Formula; Space group; System; Theory; Volume [Å³ per atom]; experiment
BiAlO3; R-3c; -; WC; 10.8; -
ordered Cs0.5K0.25Rb0.25Mg0.5Cd0.5Sb; Fmm2, No. 42; uniaxial strain ε = +2.4% along [100]; r2SCAN meta-GGA; 35.9; -
Nb2 Ti3 V4; P-3m1, No. 164; ε_biax = +1% in the (0001) plane; r²SCAN+SOC; 15.7; -
Co4 Fe5 Si3; Imm2, No. 44; -; SevenNet-0 (machine-learned potential); 11.1; -
ordered Mg0.2Hg0.2Zn0.6Se; Imm2, No. 44; -; HSE06 hybrid DFT; 24.9; -
C12H12O4; C2/m, No. 12; under 4.5 GPa pressure; rVV10; 7.3; -
Ru1 Sn2; I4/mcm, No. 140; -; vdW-DF-cx; 19.3; volume = 19.37 Å³/atom (diffraction)
N3 Nb2 Ta1; R32, No. 155; -; DFT (PBEsol); 10.6; -
Pd5Ag2Se; I4mm; -; optB86b-vdW; 16.1; -
Nb4 Ni3 Rh1; Pmmm, No. 47; -; PET-OMat-S (machine-learned potential); 14.8; -
Nb2 Si2 Ti1; P4/mbm, No. 127; ε_biax = -0.75% in the (001) plane; r2SCAN meta-GGA; 15.4; -
Al1 K1 Se2; I4/mcm, No. 140; ε_biax = -2.4% in the (001) plane; HSE06 hybrid DFT; 25.4; -
CaAgS2; P4/mmm; -; TPSS; 20.8; -
TaAu; P4/mmm; -; mBEEF; 16.7; -
VSi; Fm-3m; -; AM05; 14.1; -
Cu1 Pt1 Zr4; I422, No. 97; -; OFR2; 19.3; -